Calculations on a sheet of MoTe2 with GLLB-SC yield a theoretical Eg (direct) of 1.531 eV. Calculations on K2TaNbO6 (R3m, No. 160) (under biaxial strain of +4.5% in the (0001) plane) with DFT-r2SCAN yield a theoretical Eg (direct) of 3.053 eV. Calculations on Zn4SnSiO8 (I-4, No. 82) (under biaxial strain of -0.5% in the (110) plane) with HSE06@PBE yield a theoretical Eg (direct) of 3.645 eV. With PBE0, we obtain for ordered CdS0.5Se0.5 (Cm, No. 8) (under biaxial strain of +1% in the (100) plane) a theoretical Eg (direct) of 2.300 eV. Calculations on KBaHfNbO6 (F-43m, No. 216) with DFT (LDA) yield a theoretical Eg (direct) of 2.392 eV. Calculations on CaSrSn2O6 (P4/mmm) (at 1.5 GPa) with DFT-PBEsol yield a theoretical Eg (direct) of 2.602 eV. Experiment gives KI (Fm-3m) a band gap of 6.32 eV (from Wannier series limit, n=1 and 2 lines, optical exciton series). With GW (G0W0 from LDA), we obtain for KI (Fm-3m) a theoretical Eg (direct) of 5.956 eV. In experiments on KBr (rock-salt, Fm-3m) at ambient pressure, the band gap is 7.5 eV (approximate). Calculations on rock-salt KBr (Fm-3m, No. 225) (pressurized to 2 GPa) with DFT-HSE06 yield a theoretical Eg (direct) of 5.735 eV. Calculations on TaN (I4_1md, No. 109) (under biaxial strain of -0.5% in the (110) plane) with PBEsol0 yield a theoretical Eg (direct) of 1.877 eV. Calculations on ScInO3 (I4/mcm, No. 140) with DFT-PBEsol yield a theoretical Eg (direct) of 1.398 eV. With PBE0@PBE, we obtain for Au2O3 (Fdd2, No. 43) a theoretical Eg (direct) of 3.506 eV. In the lab, unstrained CdTe (F-43m) shows a band gap of 1.5 eV (bulk). With revPBE+D3(BJ), we obtain for CdTe (-2.4% [110] uniaxial strain) a theoretical Eg (direct) of 0.703 eV. With DFT-HSE06, we obtain for pyrargyrite (Ag3SbS3) (R3c, No. 161) (pressurized to 1 GPa) a theoretical Eg (direct) of 2.199 eV. Experimentally, ZnIn2Te4 (I-4) has a smallest direct gap of 1.87 eV (reflectivity). Calculations on defect chalcopyrite ZnIn2Te4 with DFT-PBE yield a theoretical Eg (direct) of 0.828 eV. Calculations on tetragonal YOCl (P4/nmm) with TPSS yield a theoretical Eg (direct) of 5.036 eV. Calculations on ScIn3O6 (R3) (+1.6% biaxial strain in the (0001) plane, other dimensions held) with PBE0 yield a theoretical Eg (direct) of 4.086 eV. With TPSS, we obtain for 3R-MoS2 (R3m) a theoretical Eg (direct) of 1.791 eV. Measurements on unstrained TiO2 (anatase, I41/amd) find a smallest direct gap of 3.5 eV. Calculations on TiO2 (Fd-3m, No. 227) (uniaxial ε_[001] = -2.4%, ε⊥ = 0) with DFT-HSE06 yield a theoretical Eg (direct) of 4.850 eV. Calculations on Ga3P2As (P3m1, No. 156) with DFT-PBEsol yield a theoretical Eg (direct) of 1.183 eV. With DFT-PBE, we obtain for Ba3HfZr2O9 (Cmmm, No. 65) a theoretical Eg (direct) of 3.587 eV. Calculations on BaPbZrHfO6 (Pmm2, No. 25) with HSEsol yield a theoretical Eg (direct) of 5.047 eV. Measurements on CdSnO3 (Pnma) find a band gap of 3.0 eV (powder). Calculations on CdSnO3 (R32, No. 155) with DFT-HSE06 yield a theoretical Eg (direct) of 2.169 eV. With PBE0@PBE, we obtain for Y2InGaO6 (P-6m2, No. 187) (under biaxial strain of +2% in the (0001) plane) a theoretical Eg (direct) of 4.974 eV. Calculations on KYHf2O6 (Amm2, No. 38) (in the KLaHf2O6 lattice) with revPBE yield a theoretical Eg (direct) of 4.527 eV.